Calculated properties

CsK2MnF6 in I4/mmm by r2SCAN -> largest local spin magnetic moment μ_spin 3.740 μB
Sc2InAlN4 in C2/m, shear strain of +4.5% between the [010] and [100] directions by LDA -> theoretical min. direct gap 1.741 eV
CeS in Fm-3m by MS2 -> K0 95 GPa; vs lab value: bulk modulus = 82 GPa
θ-tantalum nitride by PBEsol -> frequency of the lowest Γ-point optical mode (negative values denote imaginary frequencies) 532.6 cm-1